Formula, Space group, System, Theory, Result, experimental value
AuCuAl2Se4, "I-4, no. 82", -, HSE06 hybrid DFT, calculated min. direct gap 1.773 eV; hole conductivity effective mass (directional harmonic mean) 0.486 m_e, -
anatase hafnium dioxide, "I41/amd, no. 141", at a pressure of 3 GPa, r2SCAN meta-GGA, calculated min. direct gap 5.334 eV, "HfO2 (monoclinic, P21/c) at ambient pressure: smallest direct gap 5.61 eV (powder, 300 K, diffuse reflectance)"
BeCd2Zn5Se8, "R3m, no. 160", -, HSE06 hybrid DFT, calculated min. direct gap 1.929 eV, -
CaMgO2 (calcium magnesium oxide), "P3121, no. 152", -, DFT (PBEsol), calculated min. direct gap 3.538 eV, -
HgSc2Se2Te2, "C2, no. 5", "biaxial ε_∥ = +3%, (001) plane", r2SCAN0, calculated min. direct gap 2.919 eV, -
LiBaBi, "P63/mmc, no. 194", -, GW (G0W0 from HSE06), calculated min. direct gap 1.384 eV, -
CdSnSiO5, "C2/c, no. 15", at a pressure of 4 GPa, HSE06 hybrid DFT, calculated min. direct gap 4.427 eV, -
LaTiNO2, "I212121, no. 24", -, rVV10, calculated min. direct gap 1.329 eV, -
SnGeSiO6, "P312, no. 149", "biaxial ε_∥ = -1.5%, (0001) plane", DD-r2SCANH, calculated min. direct gap 6.116 eV, -
SnS2 (tin(IV) sulfide), "R-3m, no. 166", -, r2SCAN+D3(BJ), calculated min. direct gap 2.007 eV, SnS2 (P-3m1): smallest direct gap 2.88 eV (optical measurement)
CdZn2S3, "Cc, no. 9", at a pressure of 8 GPa, DD-r2SCANH, calculated min. direct gap 3.697 eV, -
RbPtO6Cl, "P312, no. 149", -, CAM-B3LYP, calculated min. direct gap 6.818 eV, -